According to HISS, Au2Cu2InSn in #107 has a lowest optical phonon at the zone centre (negative if imaginary) of 57.48 cm⁻¹. According to HISS, lithium triniobate in #15 has a computed smallest direct gap of 5.355 eV and a hole mass (harmonic mean over directions) of 1.858 m_e. In the lab, LiNb3O8 (P21/c) shows a band gap of 3.76 eV (powder, diffuse reflectance).